Calculated properties

When YMnSi in P4/nmm is calculated with r2SCAN, the bulk modulus is 86 GPa.
We ran r²SCAN+rVV10 on Ca2 Cu1 Pd3 in No. 166 and found that its bulk modulus is 102 GPa.
We ran PBEsol on C3 Hf2 Nb2 in No. 166 and found that its bulk modulus is 241 GPa.
We ran r2SCAN on Co4 Fe3 Ga1 in No. 123 and found that its bulk modulus is 205 GPa.
We ran r²SCAN+rVV10 on C2 F4 O4 S1 in No. 14 and found that its bulk modulus is 11 GPa.
We ran r2SCAN on Nb2Au3 in I4/mmm and found that its bulk modulus is 179 GPa.
We ran r2SCAN on CuNi3O6 in P-1 and found that its bulk modulus is 110 GPa.
When F48 Fe15 Pd1 Rb16 in No. 69 is calculated with r²SCAN+U, the bulk modulus is 73 GPa.
When Bi12 Co1 In3 O28 in No. 5 is calculated with r2SCAN, the bulk modulus is 104 GPa.
We ran r²SCAN+U on kusachiite (Bi$_2$CuO$_4$) and found that its bulk modulus is 61 GPa.
When Bi2 Mg2 Sr1 in No. 164 is calculated with r²SCAN+rVV10, the bulk modulus is 38 GPa.
When C2 Ca11 N10 in No. 136 is calculated with r2SCAN, the bulk modulus is 76 GPa.
We ran r2SCAN on Fe1 Sb1 Se1 in No. 14 and found that its bulk modulus is 117 GPa.
We ran r2SCAN on Pd3Ge2 in Cmcm and found that its bulk modulus is 151 GPa.
We ran r2SCAN on Co1 Ru3 Sc4 in No. 139 and found that its bulk modulus is 131 GPa.
We ran r²SCAN+D4 on Al1 As1 O3 in No. 148 and found that its bulk modulus is 55 GPa.
We ran r²SCAN+U on Mg1 O10 V4 in No. 2 and found that its bulk modulus is 73 GPa.
When Bi3 Cl2 O4 Tl1 in No. 123 is calculated with r²SCAN+rVV10, the bulk modulus is 60 GPa.
We ran r2SCAN on F5 K1 N1 in No. 2 and found that its bulk modulus is 8 GPa.
We ran r2SCAN on As3 Pd4 Se5 in No. 146 and found that its bulk modulus is 100 GPa.
We ran r2SCAN on Rh7 Ru3 in No. 12 and found that its bulk modulus is 298 GPa.
When Ba2 Ge1 Se4 in No. 11 is calculated with r2SCAN, the bulk modulus is 28 GPa.
When Cu2 Li1 Sn1 in No. 194 is calculated with r2SCAN, the bulk modulus is 86 GPa.
When Ba3 P4 in No. 43 is calculated with r2SCAN, the bulk modulus is 37 GPa.
As measured, BPO4 (I-4) has a bulk modulus of 56 GPa (powder, high-pressure X-ray diffraction). We ran r²SCAN+rVV10 on quartz-type BPO4 in P3121 and found that its bulk modulus is 101 GPa.
We ran r2SCAN on AuZn7Ge8As12P4 in P1 and found that its bulk modulus is 73 GPa.
When Y2AlH2 in Cmcm is calculated with r2SCAN, the bulk modulus is 62 GPa.
We ran r2SCAN on Cr1 Nb4 Si3 in No. 140 and found that its bulk modulus is 188 GPa.
When Nd4RuAl in F-43m is calculated with r²SCAN+rVV10, the bulk modulus is 60 GPa.
When Ba7 O48 Pb1 W16 in No. 12 is calculated with r²SCAN+U, the bulk modulus is 91 GPa.
We ran PBEsol on Ni1 Pd1 Si1 in No. 189 and found that its bulk modulus is 213 GPa.
We ran r2SCAN on Hf3ZrTc2 in P4/mmm and found that its bulk modulus is 138 GPa.